Calculated properties

compound  symmetry  system  functional  remark  result  experiment
CdHgSSe  P3m1, #156  +1.6% [0001] uniaxial strain  r2SCAN  without LO-TO splitting  highest Γ-point phonon frequency 251 cm-1  -
Cd6S5Se  Cm, #8  -  Stillinger-Weber (force field)  -  V/N 25 Å3/atom  -
bcc tantalum  -  -  PBEsol  -  density of states within about 0.2 eV of the Fermi energy 1.340 states/eV per atom; average band velocity magnitude at E_F 5.959 10⁵ m/s  -
BaTi2HfO6  P4/mmm, #123  -  PBE  -  density of states within about 0.2 eV of the Fermi energy 0.490 states/eV per atom; spin polarization around the Fermi energy 3.94 %; maximum spin magnetic moment on a single atom 0.073 μ_B  -
SRO (SrRuO3)  Pm-3m, #221  lattice parameters set to SrHfO3 values  PBE  -  magnetic moment 0.5 Bohr magnetons per atom  unstrained SrRuO3 (orthorhombic distorted perovskite (GdFeO3 type), Pnma): saturation moment per atom 0.28 μB (high-field magnetization)
Mo3TlN  Pm-3m, #221  lattice parameters set to Ti3TlN values  PBE  -  calculated band-gap energy 0.0 eV  -
YAlN2  P3m1, #156  -  MS2  -  hole effective mass (harmonic mean over directions) 1.951 mₑ  -
WMoO6  P4mm  -  LDA  -  lowest ω_opt(Γ) (< 0 if imaginary) -804.4 cm-1  -
tin carbide (SnC)  P6_3/mmc, #194  -  LDA  -  V/N 22 Å3/atom  -
LuNi5  P6/mmm, #191  +2% [1-100] uniaxial strain  PBEsol  -  density of states within about 0.2 eV of the Fermi energy 1.171 states/eV per atom; spin polarization around the Fermi energy -18.53 %; maximum spin magnetic moment on a single atom 0.302 μ_B  -
Ba2TiSnO6  P4/mmm, #123  +2.4% equibiaxial strain in (001), other strain components zero  r2SCAN  -  strain energy E_s 17.32 meV/atom; avg. in-plane stress (+ = tension) 8.465 GPa  -
NbMnSi  P-62m, #189  (0001)-plane biaxial strain: +1.5%  PET-OMat-S (machine-learned potential)  -  V/N 14 Å3/atom  unstrained NbMnSi (P-62m): volume 14.07 Å³/atom (diffraction)